First-principles data

r2SCAN gives ScSeBr (#59) an average electron effective mass of 1.18 m0.
HSE06 predicts that Pb3Te2Br2 (#12) has a theoretical Eg of 1.59 eV.
r²SCAN+rVV10 predicts that Ca3Ru(CN)4 (#1) has a net spin moment of 0.00 Bohr magnetons per atom.
r2SCAN gives rocksalt terbium monoselenide (#225) a cell volume per atom of 24.0 Å³ per atom. Experimentally, it has a volume of 23.65 Å³/atom (diffraction).
r²SCAN+rVV10 gives Cs6Pd5Se12 (#2) a formation energy per atom of -0.80 eV/atom.
r2SCAN predicts that Mg3In2N4 (#5) has a cell volume per atom of 14.1 Å³ per atom.
r2SCAN predicts that VTc (#221) has a ρph(300 K) along the best-conducting direction (r2SCAN) of 6.05 micro-ohm cm, a r2SCAN electrical resistivity anisotropy ratio (max/min) of 1, a phonon contribution to the resistivity at 77 K (Ziman formula, r2SCAN meta-GGA) of 0.54 micro-ohm cm, a temperature coefficient of resistivity (TCR) due to electron-phonon scattering at room temperature, calculated with r2SCAN of 0.40 % per K, a Drude relaxation time at room temperature (r2SCAN) of 27.3 fs and a r2SCAN plasma frequency of 5.44 eV.
r2SCAN gives SrSn2 (#74) a cell volume per atom of 31.4 Å³ per atom.
HSE06 predicts that Te7O12F4 (#1) has a theoretical Eg of 4.40 eV.
vdW-DF-cx gives Pb2SnCl6 (P-62m) a crystallographic density Dx of 5.65 g/cc and a ΔE vs. competing phases of 19 meV/atom.
PBEsol predicts that Sc4Se4S (#87) has a crystallographic density Dx of 4.71 g/cc and a density of states at the Fermi energy of 0.42 per eV per atom.
r²SCAN+rVV10 predicts that MgIn2Te4 (magnesium indium telluride) (#82) has an electron density-of-states effective mass of 0.20 m0, a smallest principal value of the conduction-band effective mass tensor of 0.19 m0, a heaviest principal electron mass of 0.28 m0, an energy separation to the next conduction band at the CBM of 0.45 eV, a hole density-of-states effective mass of 1.93 m0 and a minimum eigenvalue of the hole effective-mass tensor of 0.72 m0.
r²SCAN+rVV10 gives PdTl3I (#221) a cell volume per atom of 30.7 Å³ per atom.
r2SCAN predicts that Nd2VO4(PO4) (Pc) (temperature: 300) has a lattice thermal conductivity along the most conductive direction at room temperature (BTE, r2SCAN) of 2.65 W m-1 K-1, a r2SCAN-BTE orientationally averaged lattice thermal conductivity at room temperature in the isotopically pure limit of 2.31 W m-1 K-1, a four-phonon scattering rate of heat-carrying phonons normalized to their total rate at room temperature (Boltzmann equation, r2SCAN functional) of 8 %, a phonon mean-free-path at a normalised accumulated thermal conductivity of 0.5 at room temperature (Peierls–Boltzmann equation, r²SCAN) of 20.7 nm, a κL along a at room temperature (BTE, r2SCAN) of 2.11 W m-1 K-1 and a r2SCAN lattice thermal conductivity κL in the b direction at room temperature from the phonon Boltzmann equation of 2.15 W m-1 K-1.
PET-OMAD, anharmonic (SCPH), at 300 K (on a structure that the potential relaxed and DFT didn't) gives BaSn2Ge2Te5 (#12) (temperature: 300) a mean atomic volume at room temperature by SCPH with a machine-learned force field (MLFF) of 32.22 Å³ per atom.
r²SCAN+rVV10 predicts that Ge3Si (#156) has a net spin moment of 0.00 Bohr magnetons per atom.
HSE06 predicts that rocksalt copper(I) bromide has a theoretical Eg of 1.99 eV. Experiment gives CuBr (F-43m) a band gap of 3.08 eV.
HSE06 predicts that LuScTeO6 (#149) has a theoretical direct band gap of 4.93 eV.
DD-r²SCANH with spin-orbit coupling gives SrCaTiO4 (#107) an energy by which the lowest direct gap exceeds the band gap with the DD-r2SCANH functional of 0.22 eV.
r2SCAN predicts that SrNb3Sn5 (#191) has a crystallographic density Dx of 7.11 g/cc, a ΔE vs. competing phases of 86 meV/atom, a cohesive energy (E_coh) of 4.38 eV/atom and a density of states at the Fermi energy of 0.55 per eV per atom.
r2SCAN predicts that LiZrCd2 (Fm-3m) has a net spin moment of 0.00 Bohr magnetons per atom.
r2SCAN predicts that CaPo6Te2 (P4/nmm) has a formation energy per atom of -0.39 eV/atom.
r2SCAN gives NaSnP (P63mc) a static dielectric constant κ of 14.2.
r²SCAN with independent particles and HSE06's gap, at 589 nm gives TlAsF6 (thallium hexafluoroarsenate) (#148) (gap: HSE06, wavelength: 589, thickness: 500) an index of refraction at λ = 589 nm (if hν is below the direct bandgap) of 1.59 and a refractive-index anisotropy Δn at 589 nm (when below the direct energy gap) of 0.010.